DFT results

Calculations on Bi2 Sr2 Te5 [P-3m1, no. 164] with r2SCAN+rVV10 yield a near-Fermi-level density of states (DOS, window half-width ≈ 0.2 eV) of 0.958 states/eV per atom.

Calculations on Be1 Te1 [Fm-3m, no. 225] with PBE+D3(BJ) yield a near-Fermi-level density of states (DOS, window half-width ≈ 0.2 eV) of 0.299 states/eV per atom, a Fermi velocity averaged over the Fermi surface of 7.024 10⁵ m/s and an E − E_WZ of 439.6 meV atom⁻¹.

Calculations on KBTe2 [Cm] (at 5 GPa) with PBEsol yield a near-Fermi-level density of states (DOS, window half-width ≈ 0.2 eV) of 0.321 states/eV per atom and a Fermi velocity averaged over the Fermi surface of 5.413 10⁵ m/s.

Calculations on Bi2 S1 Zn4 [P4/mmm, no. 123] with PBE yield a near-Fermi-level density of states (DOS, window half-width ≈ 0.2 eV) of 0.393 states/eV per atom.

Calculations on Nb1 O4 W1 [I-4m2, no. 119] (+2.25% uniaxial deformation along [100]) with LDA yield a near-Fermi-level density of states (DOS, window half-width ≈ 0.2 eV) of 0.236 states/eV per atom, a strain energy of 12.02 meV atom⁻¹ and a uniaxial stress σ (positive in tension) of 15.53 GPa.

Calculations on Sc2 Se1 Te2 [P-6m2, no. 187] with RPBE (remark: doubtful) yield a near-Fermi-level density of states (DOS, window half-width ≈ 0.2 eV) of 0.044 states/eV per atom.

Calculations on Co3 Ni1 Si4 [R3, no. 146] with LDA yield a near-Fermi-level density of states (DOS, window half-width ≈ 0.2 eV) of 0.388 states/eV per atom.

As measured, unstrained NiFe (alloy, Fm-3m) has an ordered moment of 2.6 μB (for Fe, neutron diffuse scattering). With PBEsol, we obtain for tetrataenite (NiFe) (ε_biax = +1.5% in the (001) plane) a near-Fermi-level density of states (DOS, window half-width ≈ 0.2 eV) of 0.649 states/eV per atom, a Fermi velocity averaged over the Fermi surface of 4.534 10⁵ m/s, a spin polarization ratio near the Fermi energy of -43.95 %, a largest local spin magnetic moment μ_spin of 2.601 μB, a strain energy of 3.770 meV atom⁻¹ and an average of the two in-plane principal stresses (tension taken as positive) of 4.389 GPa.

Calculations on NbSiC2 [R3m] with PBE yield a near-Fermi-level density of states (DOS, window half-width ≈ 0.2 eV) of 0.469 states/eV per atom and a Fermi velocity averaged over the Fermi surface of 3.319 10⁵ m/s.

Calculations on In1 S1 Se1 Tl1 [P4/mmm, no. 123] (at a pressure of 2 GPa) with revTPSS yield a near-Fermi-level density of states (DOS, window half-width ≈ 0.2 eV) of 0.465 states/eV per atom and a Fermi velocity averaged over the Fermi surface of 7.619 10⁵ m/s.

With PBEsol, we obtain for hcp Li [P63/mmc] (-2% uniaxial strain along [11-20]) a near-Fermi-level density of states (DOS, window half-width ≈ 0.2 eV) of 0.488 states/eV per atom and a Fermi velocity averaged over the Fermi surface of 7.672 10⁵ m/s.

With PBE, we obtain for Ge2 Se3 Sn2 Te3 [Cm, no. 8] a near-Fermi-level density of states (DOS, window half-width ≈ 0.2 eV) of 0.402 states/eV per atom.

With PBE, we obtain for C1 Si2 [P-3m1, no. 164] (+0.75% uniaxial deformation along [11-20]) a near-Fermi-level density of states (DOS, window half-width ≈ 0.2 eV) of 0.206 states/eV per atom.

With LDA, we obtain for Zr3SSe4Te [P3m1] a near-Fermi-level density of states (DOS, window half-width ≈ 0.2 eV) of 0.159 states/eV per atom.

Calculations on Al1 Ga1 In2 Se6 [R3, no. 146] (+3% uniaxial deformation along [0001]) with PBE (remark: doubtful) yield a near-Fermi-level density of states (DOS, window half-width ≈ 0.2 eV) of 0.022 states/eV per atom.

With PBEsol, we obtain for Ir3 Ni1 Si4 [Pm, no. 6] a near-Fermi-level density of states (DOS, window half-width ≈ 0.2 eV) of 0.247 states/eV per atom.

With LDA, we obtain for Ga1 Ge2 Sc1 Se5 [P3m1, no. 156] (remark: doubtful) a near-Fermi-level density of states (DOS, window half-width ≈ 0.2 eV) of 0.104 states/eV per atom.

Calculations on GeSi2C2Sn [Cm] (-0.75% biaxial strain in the (100) plane) with PBEsol yield a near-Fermi-level density of states (DOS, window half-width ≈ 0.2 eV) of 0.122 states/eV per atom, a strain energy of 1.469 meV atom⁻¹ and an average of the two in-plane principal stresses (tension taken as positive) of -2.068 GPa.

Calculations on a nanosheet of As1 Cl1 Ta1 (uniaxial strain ε_xx = +1.6%, x ∥ shortest lattice vector) with AM05 (remark: doubtful: the cells may differ in a second way, such as a distortion that only some of them made, so their differences needn't come from the stated change) yield a near-Fermi-level density of states (DOS, window half-width ≈ 0.2 eV) of 0.420 states/eV per atom.

Calculations on HfPtSe2Te2 [P2/m] with r2SCAN (remark: doubtful) yield a near-Fermi-level density of states (DOS, window half-width ≈ 0.2 eV) of 0.179 states/eV per atom.

Calculations on Rb [Fm-3m, no. 225] with WC yield a near-Fermi-level density of states (DOS, window half-width ≈ 0.2 eV) of 0.898 states/eV per atom and a Fermi velocity averaged over the Fermi surface of 7.197 10⁵ m/s.

Calculations on Ag1 In1 [R-3m, no. 166] with r2SCAN yield a near-Fermi-level density of states (DOS, window half-width ≈ 0.2 eV) of 0.362 states/eV per atom.

Calculations on Ag3 Au1 Sn4 [C2/m, no. 12] (lattice parameters set to AuCu3Sn4 values) with revTPSS yield a near-Fermi-level density of states (DOS, window half-width ≈ 0.2 eV) of 0.287 states/eV per atom.

With PW91, we obtain for B2 Fe1 Pt1 [Amm2, no. 38] a near-Fermi-level density of states (DOS, window half-width ≈ 0.2 eV) of 0.389 states/eV per atom, a Fermi velocity averaged over the Fermi surface of 3.517 10⁵ m/s, a spin polarization ratio near the Fermi energy of -11.65 % and a largest local spin magnetic moment μ_spin of 1.331 μB.